DFT results

We ran HSE on Hf2VIrO8 (space group Cmm2, No. 35) (in the unit cell of Hf2NbIrO8) and found that its computed smallest direct gap is 1.291 eV. We ran DD-PBE0 on rhombohedral BiFeO3 and found that its computed smallest direct gap is 2.070 eV and its largest spin moment on one atom is 3.890 μB. In experiments on it, the ordered moment is 3.7 μB (perovskite, for Fe, neutron diffraction). When Cu2S (space group P43212) is calculated with r2SCAN50, the computed smallest direct gap is 4.410 eV. Measurements on Cu2S (γ) find a smallest direct gap of 1.83 eV (film, 300 K, transmission and reflection). When AuBC4N4 (space group P-43m, No. 215) (in the unit cell of CuBC4N4) is calculated with HSE, the computed smallest direct gap is 5.331 eV. We ran r2SCAN+D3(BJ) on AgNCO (space group Cmcm, No. 63) (+2% biaxial strain parallel to (100), zero out-of-plane strain) and found that its computed smallest direct gap is 2.501 eV. We ran HSE on Ba3SrNb2O9 (space group P-3m1) (+2.4% biaxial strain in the (0001) plane, other dimensions held) and found that its computed smallest direct gap is 4.328 eV. We ran optB88-vdW on Sr2CuO2Cl (space group R-3m, No. 166) and found that its computed smallest direct gap is 2.758 eV. When ordered Cd0.5Zn0.5S0.5Se0.5 (space group P-4m2, No. 115) is calculated with r²SCAN, the computed smallest direct gap is 1.530 eV. Measurements on Cd0.5Zn0.5S0.5Se0.5 (wurtzite, P63mc) find a band gap of 2.45 eV (film, 300 K, optical transmission). We ran HSEsol on ScMoN3 (space group Ama2) (on the lattice of YMoN3) and found that its computed smallest direct gap is 1.474 eV. We ran AM05 on AgCd2GaSe4 (space group I-42m, No. 121) and found that its computed smallest direct gap is 0.398 eV. Measurements on AgCd2GaSe4 (Pmn21) find a band gap of 1.7 eV (293 K, optical absorption edge). When AgNO3 (space group R-3c, No. 167) is calculated with HSEsol, the computed smallest direct gap is 3.594 eV. We ran HSE on ordered AlP0.75Sb0.25 (space group R3m, No. 160) and found that its computed smallest direct gap is 1.405 eV. When InCdGaF6 (space group P312) (+3.6% biaxial strain in the (0001) plane, other dimensions held) is calculated with evGW0@r2SCAN, the computed smallest direct gap is 6.355 eV. When ordered Cd0.8Zn0.2S0.2Te0.8 (space group R3m, No. 160) is calculated with PBEsol+D3(BJ), the computed smallest direct gap is 0.250 eV. We ran SCAN on Cu2ZnSiSe2Te2 (space group Fmm2) (-1% uniaxial strain along [001]) and found that its computed smallest direct gap is 0.392 eV. We ran GGA-PBEsol on ordered Al1.5Ga0.5CO (space group Fmm2, No. 42) (uniaxial ε_[010] = +1.6%, ε⊥ = 0) and found that its computed smallest direct gap is 1.227 eV. When stannite Ag2CdSnSe4 is calculated with HISS, the computed smallest direct gap is 1.196 eV. When Cd2AgGaTe4 (space group I-42m, No. 121) (in the unit cell of Mg2AgGaTe4) is calculated with Hartree-Fock, the computed smallest direct gap is 7.148 eV. We ran HSE on ordered Mg0.125Cd0.875S0.125Se0.875 (space group P3m1, No. 156) (-0.5% (0001) biaxial strain) and found that its computed smallest direct gap is 1.671 eV, its energy relative to the unstrained cell is 0.380 meV/atom and its mean in-plane stress, positive in tension is -0.433 GPa. We ran evGW0@r2SCAN on B3N2P (space group Imm2) (+3.6% biaxial strain in the (100) plane, other dimensions held) and found that its computed smallest direct gap is 1.647 eV. We ran HSE on MgCd2AsClI2 (space group Pm, No. 6) and found that its computed smallest direct gap is 1.839 eV, its shear modulus (Hill average) is 7.10 GPa, its Young's modulus (Hill average) is 18.79 GPa, its Poisson's ratio (Hill average) is 0.323, its longitudinal speed of sound in a polycrystal is 2.573 km/s and its transverse speed of sound in a polycrystal is 1.316 km/s. When CsScSTe (space group R3m, No. 160) is calculated with GGA-PBEsol, the computed smallest direct gap is 1.226 eV. When scheelite-type BaWO4 (-3% biaxial strain parallel to (001), zero out-of-plane strain) is calculated with HSE, the computed smallest direct gap is 6.449 eV. We ran HSE on half-Heusler TiPtGe (space group F-43m, No. 216) (-1% axial strain in the [111] direction) and found that its computed smallest direct gap is 2.543 eV.